With GGA-PBEsol, we obtain for monoclinic Sn2Ge3Si3 in No. 8 ([100] axis strained uniaxially by +2%) a volume of 24.5 Å³/atom.
With PET-MAD-S 1.6 (machine-learned potential), we obtain for tetragonal Cs2LiAsI6 in No. 123 (+2% isotropic strain within the (001) plane) a volume of 41.5 Å³/atom.
With PET-MAD-S 1.6 (machine-learned potential), we obtain for zinc blende FeN in No. 216 (-1.2% isotropic strain within the (001) plane) a volume of 9.1 Å³/atom. When unstrained FeN (F-43m) is measured, the volume is 9.99 Å³/atom (diffraction).
Calculations on trigonal MgZnO2 in No. 156 (P3m1-type order, 33% pairs of dissimilar atoms) with GGA-PBEsol yield a volume of 11.9 Å³/atom.